crystal, space group, system, experimental value, theory, result
GeSi3O8, P3, -, -, r2SCAN, volume 16.2 Å³ per atom
wurtzite SiGe, P63mc, "+3% biaxial strain in the (0001) plane, other dimensions held", -, PBEsol, lowest optical phonon at the zone centre (negative if imaginary) 66.76 cm⁻¹
AgReS4, Fd-3m, -, -, PBE, hole mass (harmonic mean over directions) 1.952 m_e
NbMoS4, P-6m2, +1.5% uniaxial strain along [11-20], -, LDA, density of states within about 0.2 eV of the Fermi level 0.439 states/eV per atom
CsRbSnF6, P3m1, +1% biaxial strain in the (10-10) plane, -, LDA, "energy relative to the unstrained cell 0.655 meV/atom; mean in-plane stress, positive in tension 0.647 GPa"
CoFe, P-6m2, -, CoFe (Pm-3m): volume 11.66 Å³/atom (diffraction), BLYP, volume 10.7 Å³ per atom
CaCl2-type platinic oxide, -, -1.2% biaxial strain in the (001) plane, -, PBE, volume 10.9 Å³ per atom
δ-Al3Pd2, -, -, -, PBE, volume 16.3 Å³ per atom